{"formula": "Nb3SeTe8", "sg": "C2/m", "xc": "rVV10", "volume [Å³/atom]": 29.0}
{"formula": "Hf2Zr2CN3", "sg": "Cmmm, #65", "xc": "r2SCAN", "density of states within about 0.2 eV of the Fermi level [states/eV per atom]": 0.249}
{"formula": "Cu2Si2S3O3", "sg": "Pmm2, #25", "xc": "r2SCAN+D3(BJ)", "remark": "doubtful: the cell and its end members may not have kept one structure", "energy of mixing from CuSiO3 and CuSiS3 in the Pmma structure [meV/atom]": 135.6}
{"formula": "HfZr3Au2", "sg": "P4mm, #99", "xc": "PET-OMat-S (machine-learned potential)", "formation energy [eV/atom]": -0.44}
{"formula": "MoTlOCl4", "sg": "C2, #5", "xc": "rVV10", "lowest optical phonon at the zone centre (negative if imaginary) [cm⁻¹]": 32.55}
{"formula": "MgHgO2", "sg": "R-3m, #166", "xc": "PBEsol", "hole mass (harmonic mean over directions) [m_e]": 1.297, "shear modulus (Hill average) [GPa]": 29.36, "Young's modulus (Hill average) [GPa]": 80.45, "elastic constant C11 [GPa]": 144.0, "elastic constant C12 [GPa]": 48.33}
{"formula": "MgZnHgO3", "sg": "P2/m, #10", "xc": "PBEsol", "bulk modulus [GPa]": 131}
{"formula": "SeAt", "sg": "P-1, #2", "xc": "rVV10", "lowest optical phonon at the zone centre (negative if imaginary) [cm⁻¹]": 37.39}
{"formula": "Ta2VSiC4", "sg": "P3m1, #156", "xc": "HSE06", "density of states within about 0.2 eV of the Fermi level [states/eV per atom]": 0.389, "shear modulus (Hill average) [GPa]": 81.60, "Young's modulus (Hill average) [GPa]": 218.0, "elastic constant C11 [GPa]": 357.4, "elastic constant C12 [GPa]": 137.2, "elastic constant C13 [GPa]": 160.7}
{"formula": "KInO2", "sg": "P6_3/mmc, #194", "case": "+2% biaxial (11-20) strain at constant perpendicular cell length", "xc": "DSH", "theoretical band gap [eV]": 4.87}
{"formula": "CsNbCl6", "sg": "R-3, #148", "case": "at 6 GPa", "xc": "HSE06", "theoretical band gap [eV]": 3.18}
{"formula": "AgHg2InSe2S2", "sg": "Cm, #8", "xc": "HSE06", "volume [Å³/atom]": 27.1}
{"formula": "MoSi2-type FeAl2", "sg": "I4/mmm", "xc": "r2SCAN", "bulk modulus [GPa]": 165}
{"formula": "Y4PbGe7", "sg": "Cm, #8", "xc": "PBEsol", "formation energy [eV/atom]": -0.60}
{"formula": "Ag3Sb", "sg": "Pmmn, #59", "xc": "LDA", "formation energy [eV/atom]": 0.04, "observed": "formation enthalpy = -0.5199 kJ/mol (powder)"}
{"formula": "Hf3ZrRh2", "sg": "P4/mmm, #123", "xc": "PBEsol", "bulk modulus [GPa]": 150}